DFT results

| crystal | space group | measured | method | remark | result |
|---|---|---|---|---|---|
| K7Ga9S16 | P1 | - | HSE | - | calculated direct band gap 3.57 eV; calculated band gap with SOC 3.43 eV |
| SiTeS | Cc | - | HSE | - | calculated direct band gap 2.84 eV; calculated band gap with SOC 2.42 eV |
| AgCdCuSe4Sn | I-4 | - | HSE | - | calculated direct band gap 0.60 eV; calculated band gap with SOC 0.51 eV |
| β-cristobalite-type GeO2 | I-42d | GeO2 (rutile, P42/mnm): band gap = 4.6 eV (single crystal, spectroscopic ellipsometry), band gap = 4.68 eV; GeO2 (tetragonal, P42/mnm): density = 6.24 g/cm³ | HSE | - | calculated direct band gap 6.00 eV; calculated band gap with SOC 5.81 eV; theoretical density 3.50 g cm⁻³; E_hull (compound itself excluded from the hull) 10 meV atom⁻¹ |
| F2K2O11Sr3Ti4 | I4/mmm | - | HSE | - | calculated direct band gap 3.67 eV |
| Na4Al3HSi3O12 | P-43n | - | HSE | - | calculated direct band gap 5.65 eV |
| I12NiSc7 | R-3 | - | HSE | - | calculated direct band gap 0.95 eV |
| B2BaGeO6 | I4/m | - | HSE | - | calculated direct band gap 6.12 eV |
| HgS | Pm-3n | HgS (phase not stated): band gap = 2.0 eV (pigment vermilion); HgS (red HgS, P3121): band gap = 2.1 eV | HSE | - | calculated direct band gap 0.65 eV; calculated band gap with SOC 0.62 eV |
| AgS2Sb | Pnma | AgS2Sb (miargyrite, monoclinic, Cc): band gap = 1.72 eV (powder, diffuse reflectance spectroscopy) | HSE | - | calculated direct band gap 2.04 eV |
| Cs3Te4V | Pnma | - | HSE | - | calculated direct band gap 1.73 eV |
| Al13As4Li3Mg13S20Se8 | P-42m | - | HSE | - | calculated direct band gap 3.66 eV; calculated band gap with SOC 3.60 eV |
| Ag2GeMgSe4 | I-4 | - | HSEsol | - | calculated direct band gap 1.53 eV; calculated band gap with SOC 1.47 eV; theoretical density 5.20 g cm⁻³; E_hull (compound itself excluded from the hull) 7 meV atom⁻¹ |
| CuRbS2SeZr | Cmcm | - | HSE | - | calculated direct band gap 1.20 eV; calculated band gap with SOC 1.18 eV; theoretical density 4.38 g cm⁻³; E_hull (compound itself excluded from the hull) 11 meV atom⁻¹ |
| CsIrAs2Se6 | C2/m | - | HSE | - | calculated direct band gap 1.21 eV |
| TlMg5Cd2AlSe8 | P21/m | - | r²SCAN | - | calculated direct band gap 1.83 eV |
| Rh2(SO4)3 | R-3 | - | HSE | - | calculated direct band gap 3.71 eV; calculated band gap with SOC 3.66 eV |
| Al3As9Be3Dy4 | P-3m1 | - | r²SCAN | 4f levels left out | calculated direct band gap 0.61 eV |
| As4Ba3Cu6Mg6P8Sr6 | C2/m | - | HSE | - | calculated direct band gap 1.38 eV; calculated band gap with SOC 0.58 eV; E_hull (compound itself excluded from the hull) 8 meV atom⁻¹ |
| LiSr2Zn2GaN4 | P21/m | - | HSE | - | calculated direct band gap 2.28 eV; calculated band gap with SOC 2.28 eV |
| Ba2LiScSi2 | P-4m2 | - | r²SCAN | - | calculated direct band gap 0.14 eV |
| As12H14Mn13O38 | P-1 | - | r2SCAN+U+rVV10 | - | calculated direct band gap 2.31 eV |
| BaLiMg2MnO12P2 | P-3 | - | HSE | - | calculated direct band gap 2.34 eV; calculated band gap with SOC 2.08 eV |
| CdHg2Se2Te | Cmc21 | - | HSE | - | calculated direct band gap 0.45 eV; calculated band gap with SOC 0.28 eV |
| Ba7O15Ti4 | I4/mmm | - | HSE | - | calculated direct band gap 3.32 eV |
| Sr2PaN3 | C2/m | - | HSE | - | calculated direct band gap 2.46 eV; calculated band gap with SOC 2.21 eV |
| AsKZn | P63/mmc | - | r2SCAN+rVV10 | - | calculated direct band gap 0.88 eV |
| OsSSe | P213 | - | HSE | - | calculated direct band gap 0.86 eV; calculated band gap with SOC 0.44 eV |
| Li4Cr5F30 | P-1 | - | r2SCAN+U+rVV10 | - | calculated direct band gap 0.14 eV |
| Mg2O9Pt2Sc2 | P-3c1 | - | HSE | - | calculated direct band gap 4.02 eV; theoretical density 6.75 g cm⁻³; E_hull (compound itself excluded from the hull) 80 meV atom⁻¹ |
| AlCaNdO4 | P4/nmm | - | HSE | 4f levels left out | calculated direct band gap 4.87 eV; calculated band gap with SOC 4.46 eV |
| GaInO6Te | P-31c | - | HSEsol | - | calculated direct band gap 3.82 eV; calculated band gap with SOC 3.64 eV; theoretical density 6.77 g cm⁻³; E_hull (compound itself excluded from the hull) 16 meV atom⁻¹ |